Simulation summary

## MoSi (Pm-3m)
HSEsol results
calculated band-gap energy: 0.00 eV

## GaAsO4 (C2221)
HSE results
calculated band-gap energy: 5.50 eV

## Mg2Zn2SeTe3 (P-4m2)
HSE results
calculated band-gap energy: 2.53 eV

## Au2InSnSb2 (R3m)
HSE results
calculated band-gap energy: 0.00 eV

## GaIn2BP4 (Amm2)
DFT-LDA results
calculated band-gap energy: 0.29 eV

## GeSiC2 (P-4m2), +2% biaxial strain in the (001) plane
r²SCAN results
calculated band-gap energy: 2.00 eV

## Ni3Zn3Ga (R-3m)
HISS results
calculated band-gap energy: 0.00 eV

## RuGa2 (Fddd), on the lattice of RuAl2
MS1 results
remark: doubtful: the gap is so narrow that the bands may be crossed or inverted
calculated band-gap energy: 0.12 eV
measured: unstrained RuGa2 (Fddd): band gap = 0.42 eV (thermal gap)

## RbPN2 (Fd-3m)
DD-PBE0 results
calculated band-gap energy: 4.96 eV

## Sn3ZnO4 (Amm2)
HSE06+D3 results
calculated band-gap energy: 1.35 eV

## MgCdS2 (R3m), at 1.5 GPa
TASK results
calculated band-gap energy: 3.62 eV

## Rb2HgF6 (Fm-3m)
HISS results
remark: doubtful: a missing or small moment may come from starting with too little spin, or none
calculated band-gap energy: 0.00 eV

## Hf4CoAg (P4/mmm)
PBEsol+DMFT results
calculated band-gap energy: 0.00 eV

## In2Al4P3Sb3 (P3m1), -3% biaxial strain in the (11-20) plane, other dimensions held
r2SCAN+D3(BJ)-ATM+SOC results
calculated band-gap energy: 0.00 eV

## WP (P63/mmc), started as wurtzite
r2SCAN-L results
calculated band-gap energy: 0.00 eV
measured: WP (Pnma): band gap = 0 eV (a metal, no gap)

## Ga3Al2N2As3 (R3m), on the lattice of Ga3Al2N2P3
HSE results
calculated band-gap energy: 0.00 eV

## HfNb3S6 (R-3)
DD-r2SCANH results
calculated band-gap energy: 1.10 eV

## Ta3Pt4 (I4/mmm)
GGA-PBEsol results
calculated band-gap energy: 0.00 eV

## AgSbF6 (R-3), at 3 GPa
HISS results
calculated band-gap energy: 5.03 eV

## KBaHgAs (F-43m)
GGA-PBEsol results
calculated band-gap energy: 0.62 eV

## Nb3V2CN4 (P3m1)
GGA-PBEsol results
calculated band-gap energy: 0.00 eV

## Be2SSe (P-4m2)
GLLB-SC results
calculated band-gap energy: 4.14 eV

## GeSb2Te4 (R3m), +3% uniaxial strain along [11-20]
HSE results
calculated band-gap energy: 0.35 eV

## GaAl2P2As (P3m1)
ωB97X results
calculated band-gap energy: 6.61 eV